When GaB5N6 (P-62m, #189) is calculated with SevenNet-0+D3(BJ) (machine-learned potential) (remark: doubtful: it relaxed to a cell whose proportions differ from the given one's by over 8%), the cell volume per atom is 10.3 Å³ per atom. We ran SevenNet-0 (machine-learned potential) on EuMnCoAs2 (I-4m2, #119) (+1.2% uniaxial strain along [110]) and found that its cell volume per atom is 17.9 Å³ per atom. We ran DFT-LDA on DyY (P-6m2, #187) (+0.8% uniaxial strain along [0001]) and found that its lattice parameter along the a axis is 3.473 Å, its c-axis length is 5.545 Å, its density ρ is 7.209 g/cm³, its ⟨dNN⟩ is 3.421 Å, its minimum first-shell distance around Dy is 3.421 Å and its largest Dy–ligand distance in the first coordination shell is 3.473 Å. We ran DFT-LDA on manganese monosulfide (MnS) (P63/mmc, #194) (at 15 GPa) and found that its near-Fermi-level density of states (DOS, window half-width ≈ 0.2 eV) is 0.358 states/eV per atom, its average electron speed at the Fermi level is 2.734 10⁵ m/s and its maximum spin magnetic moment on a single atom is 2.767 Bohr magnetons. When MnS (Fm-3m) at ambient pressure is measured, the ordered moment is 4.54 μB (powder, for Mn, 4.2 K, neutron diffraction). We ran PET-OMAD-S (machine-learned potential) on Hg4CdSeTe4 (R3m) and found that its bulk elastic modulus is 42 GPa. We ran GGA-PBE on ordered InAs0.5Sb0.5 (P-4m2, #115) (remark: without LO-TO splitting) and found that its top zone-centre optical mode is 186 1/cm. When NbMo (Cmmm, #65) (at 16 GPa) is calculated with GGA-PBEsol, the near-Fermi-level density of states (DOS, window half-width ≈ 0.2 eV) is 0.575 states/eV per atom and the average electron speed at the Fermi level is 8.314 10⁵ m/s. We ran HSE06+D3(BJ) on BiSbS2I2 (Pmn21, #31) (+1% uniaxial strain along [100]) and found that its calculated lowest direct bandgap is 2.350 eV.